1. Sr2Cd3O5 (R3m): HSE06 calculated VBM–CBM gap 2.03 eV
2. InPS4 (I-4): HSE06 calculated VBM–CBM gap 3.31 eV [experiment: band gap 3.44 eV]
3. lithium cyanate (R3m): HSE06 calculated VBM–CBM gap 6.28 eV
4. Cs5Hg6Sn5F29 (P2/m): HSE06 calculated VBM–CBM gap 3.49 eV
5. Sn2(BF4)Cl3 (P31m): r2SCAN+rVV10 calculated VBM–CBM gap 3.03 eV
6. Na3TlF6 (P2_1/c): HSE06 calculated VBM–CBM gap 5.56 eV
7. BaIn2Br4 (Pmn2_1): HSE06 calculated VBM–CBM gap 2.16 eV
8. SrSbSeF (P4/nmm): r2SCAN+rVV10 calculated VBM–CBM gap 0.00 eV
9. Rb3AuCl2 (P6_3/mcm): HSE06 calculated VBM–CBM gap 3.07 eV
10. ordered PbZr0.5Ti0.5O3 (I4mm): an optimally tuned hybrid with spin-orbit coupling calculated VBM–CBM gap 3.29 eV
11. LuMg2TaO6 (R3): HSE06 calculated VBM–CBM gap 6.26 eV
12. Cu3Ga7S12 (P-4): DD-r2SCANH with spin-orbit coupling calculated VBM–CBM gap 2.36 eV